First-principles data

HFeSe2 (space group Pnnm), -1% biaxial strain in the (001) plane | PBE | total magnetic moment per atom 0.23 μB per atom
tetragonal Co2PtNi9 (space group P4/mmm) | PBE | total magnetic moment per atom 0.78 μB per atom
monoclinic Fe3PtNi2 (space group C2/m), under biaxial strain of +3% in the (001) plane, other dimensions fixed | PBE | total magnetic moment per atom 1.66 μB per atom
Cu2MgMn3O8 (space group R-3m) | PBE | total magnetic moment per atom 0.64 μB per atom [measured: CuMg0.5Mn1.5O4 (alloy, spinel, Fd-3m): saturation moment per atom = 0.399 μB (4.2 K, treated at 900 C in O2, furnace cooled)]
rhombohedral K3NaCuCl6 (space group R-3m) | HSE06 | total magnetic moment per atom 0.09 μB per atom
Er (space group Fm-3m), +0.8% uniaxial strain along [001] | r2SCAN+D4 | total magnetic moment per atom 2.84 μB per atom [measured: unstrained Er (hcp): saturation moment per atom = 9.1 μB (0 K, easy axis 30 degrees from c)]
triclinic Fe3Tl3Ge2O7 (space group P-1) | r2SCAN | total magnetic moment per atom 0.00 μB per atom
hcp nickel | PBE (remark: doubtful) | total magnetic moment per atom 0.61 μB per atom [measured: Ni (fcc, Fm-3m): saturation moment per atom = 0.604 μB (0 K)]
tetragonal Fe2PtPd9 (space group P4/mmm), with the lattice vectors of Fe2PtNi9 | RPBE | total magnetic moment per atom 0.72 μB per atom
tetragonal Nb4VN5 (space group I4/mmm) | HSE06 | total magnetic moment per atom 0.20 μB per atom
monoclinic HfVSe4 (space group P2/m) | r2SCAN | total magnetic moment per atom 0.19 μB per atom
monoclinic AgCrZrS4 (space group P2/m), with the lattice vectors of AgCrZrSe4 | r2SCAN | total magnetic moment per atom 0.43 μB per atom
monoclinic VSnTe4 (space group P2/m) | optB86b-vdW | total magnetic moment per atom 0.00 μB per atom
cubic thulium monoantimonide (TmSb) (space group F-43m) | PBE | total magnetic moment per atom 1.00 μB per atom
monoclinic lithium manganese dioxide (LiMnO2) (space group P2/c), at 4 GPa | PBE | total magnetic moment per atom 0.00 μB per atom
MnFePd (space group P3m1) | PW91 (remark: not the ground state) | total magnetic moment per atom 2.14 μB per atom
rutile iron difluoride | rSCAN | total magnetic moment per atom 0.00 μB per atom [measured: FeF2 (amorphous): saturation moment per atom = 1.3 μB (film, approximate; saturated at high field, below 21 K, magnetization)]
trigonal Li3AgMn2F12 (space group P-3) | r2SCAN | total magnetic moment per atom 0.33 μB per atom
Mn2SbPb (space group P-6m2), +1% biaxial strain in the (0001) plane | PBEsol | total magnetic moment per atom 1.65 μB per atom
hexagonal Co6Cd4B (space group P6_3/mmc) | PBE | total magnetic moment per atom 0.58 μB per atom
Ag2MnFeF7 (space group Imma) | r2SCAN | total magnetic moment per atom 0.00 μB per atom
cubic TiWCo4 (space group F-43m) | WC | total magnetic moment per atom 0.01 μB per atom
trigonal FeCoNi (space group P3m1) | PBEsol | total magnetic moment per atom 1.53 μB per atom [measured: Fe0.333Co0.333Ni0.333 (alloy, Fm-3m): saturation moment per atom = 1.702 μB (5 K, SQUID magnetometry)]
orthorhombic HfZr2VN4 (space group Pmm2) | MS2 (remark: doubtful: the run may have ended in a false, metastable or unconverged electronic or spin state) | total magnetic moment per atom 0.00 μB per atom
CsK2VF7 (space group P4/mbm) | PBE+U | total magnetic moment per atom 0.09 μB per atom
cubic Cs2MoZnF6 (space group Fm-3m) | PBE | total magnetic moment per atom 0.20 μB per atom
rhombohedral V3BiSb (space group R-3m) | PBE | total magnetic moment per atom 0.00 μB per atom
monoclinic LiCoF4 (space group P2_1/c), under uniaxial strain of -3% in the [100] direction | AM05 (remark: not the ground state) | total magnetic moment per atom 0.67 μB per atom
orthorhombic manganese monotelluride (MnTe) (space group Cmc2_1), under uniaxial strain of +1.5% in the [010] direction | RPBE | total magnetic moment per atom 0.00 μB per atom
hexagonal Hf3Ti2Ga3 (space group P6_3/mcm) | BLYP | total magnetic moment per atom 0.08 μB per atom
orthorhombic TiCoPtAl (space group Pmmm), (001) plane strained biaxially by -1.6% | PBEsol | total magnetic moment per atom 0.21 μB per atom
rhombohedral Cr2AlNbSe6 (space group R3) | PBE | total magnetic moment per atom 0.41 μB per atom